Simulation summary

CuAl2-type AgIn₂ by AM05 => atomic volume 22.0 A^3/atom; vs experiment: volume = 22.17 Å³/atom (diffraction)
Sc₃InSe₆ (R3) by DFT-PBEsol => average electron effective mass 0.71 m₀
MgMnSe₂ (P4/nmm), (4+4) SL by DFT-PBEsol (remark: not the ground state) => atomic volume 19.3 A^3/atom
LaPt4 (I4/mmm) by DFT-PBEsol => enthalpy of formation -0.47 eV/atom
WFePt₂ (P4/mmm) by EAM (force field) => atomic volume 14.7 A^3/atom
SrPt₃B (P4mm) by DFT-r2SCAN => atomic volume 16.5 A^3/atom
SrAlBi₂ (P4/mmm) by RPA@r²SCAN => enthalpy of formation -0.33 eV/atom
Cr₆CoRh (Pm-3), (1+1) SL by DFT-r2SCAN => net spin moment 0.50 μB/atom
half-Heusler TmPdSb by DFT-r2SCAN => atomic volume 23.6 A^3/atom
Nb₂NiRu (Pmma), (4+4) SL by DFT-PBEsol => atomic volume 14.6 A^3/atom
MoWB2O8 (P-4), 1 + 1 superlattice by DFT (LDA) => N(E) within ~0.4 eV of EF 0.367 states/eV per atom, spin polarization P close to the Fermi level 27.30 %, highest spin moment of any atom 1.155 μB
IrRuO₄ (P2₁/c), (1+1) SL by optB88-vdW => N(E) within ~0.4 eV of EF 0.574 states/eV per atom
PdPtNi2Ge2 (P4mm), 1 + 1 superlattice by DFT-r2SCAN => theoretical density 11.53 g/cm3, mean NN distance 2.391 angstrom, unit-cell parameter a 3.625 angstrom, lattice parameter c 6.181 angstrom, mean Pd–neighbor distance (13 nearest neighbors) 2.843 angstrom, mean Pt–neighbor distance (13 nearest neighbors) 2.840 angstrom
NbMoWAl (P4/mmm), (1+1) SL by DFT-HSE06 => elastic stiffness c33 237.4 GPa, elastic stiffness c44 144.9 GPa, Poisson's ratio (Voigt–Reuss–Hill average) 0.348, longitudinal wave velocity of the polycrystalline aggregate 5.525 km s⁻¹, vt (polycrystal) 2.670 km s⁻¹, Debye temperature derived from elastic moduli 355.4 K
Ir₂SnGe (P-3m1), (4+4) SL by DFT-PBEsol => N(E) within ~0.4 eV of EF 0.398 states/eV per atom
Zr₄Co₄NiPd (Pmmm), (1+1) SL by DFT-r2SCAN => enthalpy of formation -0.26 eV/atom